DFT results

## cubic BAs (F-43m)
r²SCAN+U+rVV10 results
magnetic moment: 0.00 Bohr magnetons per atom

## (103)-oriented AgCuAl2Se4 surface (I-42m)
DFT-r2SCAN results
E_surf: 0.41 J/m2

## ZrS3 (P21/m)
G₀W₀@r²SCAN results
onset of fast impact ionization (II) by conduction electrons in one-shot GW: 5.99 eV
computed G0W0 quasiparticle gap used in the ionisation rate calculation: 2.26 eV
onset of fast hole impact ionization (II) in one-shot GW: 4.3 eV
hot-electron lifetime 15 eV above the conduction band edge (G0W0): 0.58 fs
measured: optical gap 2.2 eV (ZrSe3 type, optical absorption)

## Sr2CaSi2N2 (P21/m)
DFT-r2SCAN results
smallest principal value of the phonon-limited resistivity tensor at 300 K: 11.27 micro-ohm cm

## CaMgZnAs2 (P3m1), temperature: 300, mass of: Ca, mass: 24.3
Boltzmann equation in r²SCAN+rVV10, with Ca's mass set to 24.3 results
share of κ_lat due to interband phonon tunnelling at 300 K (r2SCAN, Boltzmann equation, mass substitution on one element): 2.05 %
r2SCAN BTE 4ph share of heat-carrying phonon scattering at T = 300 K with mass substitution on one element: 7.4 %
phonon MFP at 50% κ_L accumulation at 300 K from the r2SCAN BTE with the atomic mass of one element modified: 34.3 nm
r2SCAN phonon thermal conductivity in the a direction at 300 K from Boltzmann transport theory with one element's mass artificially altered: 5.24 W m-1 K-1
b-direction κ_ph at 300 K from the Peierls–Boltzmann equation at the r²SCAN level, with one element assigned a different atomic mass: 5.24 W m-1 K-1
κ_ph ∥ c (300 K, phonon BTE, DFT-r2SCAN, modified mass for one element): 3.74 W m-1 K-1

## (10-14)-oriented Sc2MgZn3 surface (P-3m1)
DFT-r2SCAN results
E_vac − E_F: 3.94 eV

## NpNi4Pt (F-43m)
DFT-r2SCAN results
remark: the magnetic order is undecided
magnetic moment: 0.23 Bohr magnetons per atom

## Tb7Cu3Te12 (P1)
DFT-r2SCAN results
formation energy per atom: -1.35 eV atom⁻¹

## Pr4N3Br (P63/mmc)
DFT-r2SCAN results
mean atomic volume: 20.1 Å^3/atom

## Cu2SiSe3 (Cc)
r²SCAN+rVV10 results
computed minimum direct energy gap: 0.72 eV

## CaCuIn2 (Cmcm)
DFT-PBEsol results
magnetic moment: 0.00 Bohr magnetons per atom

## BeSO4·4H2O (I-4c2)
r²SCAN+rVV10 results
incompressibility: 37 GPa

## dehydroxylated pyrophyllite (Al2Si4O11) (P-1)
a fit to the RPA's screening (on r²SCAN's bands) results
screening wave vector: 1.37 Å⁻¹

## Rb2Zn3SiAs4 (C222)
Boltzmann equation in r²SCAN+rVV10 results
coherence fraction κ_C/(κ_P + κ_C) at 300 K from r2SCAN BTE calculations: 10.72 %
κ_L,max/κ_L,min at 300 K (r2SCAN, BTE): 2.36
300 K lattice thermal conductivity (LTC) in the lowest-κ direction from r2SCAN Boltzmann transport calculations: 0.88 W m-1 K-1
average phonon broadening relative to mode frequency at 300 K from the BTE with the r2SCAN functional: 2.82 %
BTE-calculated mean phonon thermal conductivity κ_ph at 300 K using the r²SCAN functional: 1.68 W m-1 K-1

## YB2C2 (P4/mbm)
linear response in r²SCAN results
electron-phonon coupling constant λ: 0.50
measured: electron–phonon coupling constant 0.4 (polycrystal, by McMillan's formula, McMillan formula with Tc = 1.0 K)

## SrMgIn3 (I-4m2)
DFT-PBEsol results
bulk resistivity at room temperature: 20.8 micro-ohm cm

## LiCd2InSe4 (Pmn21)
TASK results
computed offset of the lowest direct gap above the band gap from the TASK meta-GGA: 0.00 eV

## Y6Ga2Al (Pnma), wavelength: 555, thickness: 200
DFT-r2SCAN results
b* (yellowness/blueness): 6
chroma C*: 6
solar absorptance α_s (flat surface): 46 %
visible light transmittance of a film 200 nm thick: 0.00 %
hyperbolic bandwidth: 0.00 eV
reflectivity difference ΔR between polarisations at λ = 555 nm: 7 points

## Mg3SeS2 (P-3m1), temperature: 900, bands: hse06, carriers: holes, doping: 19
perturbation theory (r²SCAN) results
high-frequency dielectric constant ε_∞ used in the AMSET calculation: 5.2

## CdGa4As4S (R3m)
r²SCAN+rVV10 results
formation energy per atom: -0.50 eV atom⁻¹

## hercynite (FeAl2O4)
DFT-r2SCAN results
G: 84 GPa
modulus of elasticity in tension: 222 GPa
measured: shear modulus 84.5 GPa (single crystal, MHz ultrasonics)

## tetragonal Mo5Si3 (I4/mcm)
DFT-r2SCAN results
G: 132 GPa
modulus of elasticity in tension: 337 GPa
measured: shear modulus 126 GPa (single crystal, average of single-crystal elastic constants), Young's modulus 323 GPa (single crystal, average of single-crystal elastic constants)

## Y3P2Se (C2/m)
DFT-r2SCAN results
mean atomic volume: 23.2 Å^3/atom

## YTa3O9 (P21/m)
DFT-r2SCAN results
lattice thermal conductivity along the a axis at 300 K from the Boltzmann transport equation with r2SCAN: 4.57 W m-1 K-1
r2SCAN lattice thermal conductivity κ_L in the b direction at 300 K from the phonon Boltzmann equation: 8.23 W m-1 K-1
lattice thermal conductivity κ_L in the c direction at 300 K from the phonon BTE with the r2SCAN functional: 4.62 W m-1 K-1
phonon mean-free-path at a normalised accumulated thermal conductivity of 0.5 at 300 K (Peierls–Boltzmann equation, r²SCAN): 20.4 nm
isotope-pure κ_ph at T = 300 K, averaged over directions (BTE, r2SCAN): 5.80 W m-1 K-1
fractional four-phonon contribution to the inverse lifetime of heat-carrying phonons at 300 K from Boltzmann transport theory at the r2SCAN level: 5.7 %